First-principles data

Compound & Space group & System & Method & Remark & Result & experimental value \\
\hline
ZrSnS$_3$Se & P3m1 & at the lattice parameters of WSnS$_3$Se & PBE+D3(BJ) & - & mean distance to the nearest neighbour 2.560 Å; mean distance from the Zr site to its 6 nearest neighbours 2.588 Å & - \\
MoP & P$\bar{6}$m2 & 1.5 GPa & DFT (PBE) & - & volume 14.5 Å³ per atom & MoP (P-6m2) at ambient pressure: volume 14.35 Å³/atom (diffraction) \\
MgZn$_5$STe$_5$ & P3m1 & at the lattice parameters of CdZn$_5$STe$_5$ & HSEsol & - & theoretical smallest direct gap 1.435 eV & - \\
SrHfI$_2$ & P$\bar{3}$m1 & - & DFT (PBEsol) & - & formation energy -0.61 eV per atom & - \\
NbCu$_5$ & P6$_3$22 & - & DFT (PBEsol) & doubtful: the average over energy may be far from the value at the Fermi level itself, and can even change the other way & density of states within about 0.4 eV of the Fermi level 0.607 states/eV per atom & - \\
In$_3$AuSn & Cm & uniaxial strain ε = -1% along [010] & MACE-MPA-0 (machine-learned potential) & doubtful: it relaxed to a cell whose proportions differ from the given one's by over 8% & energy relative to the unstrained cell 0.090 meV/atom; uniaxial stress, positive in tension -0.099 GPa & - \\
Y$_2$ScAlO$_6$ & P$\bar{6}$m2 & 9 GPa & DFT (PBEsol) & without LO-TO splitting & highest zone-center phonon frequency 875 cm⁻¹ & - \\
Pd$_5$InAs & P4/mmm & under biaxial strain of +2% in the (001) plane & WC & - & density of states within about 0.2 eV of the Fermi level 0.208 states/eV per atom & - \\
CrSBr & - & 2D form, +2.4% in-plane uniaxial strain perpendicular to the shortest lattice vector & DFT (PBE) & - & theoretical band gap 0.42 eV & - \\
cubic perovskite AgTaO$_3$ & - & - & HSE06@PBE & - & theoretical smallest direct gap 4.190 eV & - \\
TaS$_2$ & - & 2D form, ε$_{biax}$ = -1.2% in plane & DFT (PBEsol) & - & work function 5.91 eV & - \\
MgZnO2 & P4/mmm & -1% uniaxial strain along [100] & DFT-LDA & doubtful & hole mass (harmonic mean over directions) 0.731 m_e & - \\
Ti$_4$VAl$_2$B$_3$ & R$\bar{3}$m & - & DFT (PBE) & - & volume 13.9 Å³ per atom & - \\
KNaZn$_2$F$_6$ & Fm$\bar{3}$m & uniaxial strain ε = -1.5% along [001] & DFT (PBE) & - & energy relative to the unstrained cell 1.164 meV/atom; uniaxial stress, positive in tension -1.599 GPa & - \\
Hf$_2$GeSiO$_8$ & I$\bar{4}$ & under biaxial strain of +2.4% in the (110) plane & DFT (PBEsol) & - & lattice constant c 10.65 Å; density 7.952 g/cm³; mean distance to the nearest neighbour 1.790 Å; shortest distance from Ge to its first shell of neighbours 1.779 Å; longest distance from Ge to its first shell of neighbours 1.789 Å; strain normal to the (110) plane -1.838 % & - \\
WMoTe4 & P-3m1 & -0.8% biaxial strain in the (0001) plane & rev-vdW-DF2 & - & strain normal to the (0001) plane 0.394 % & - \\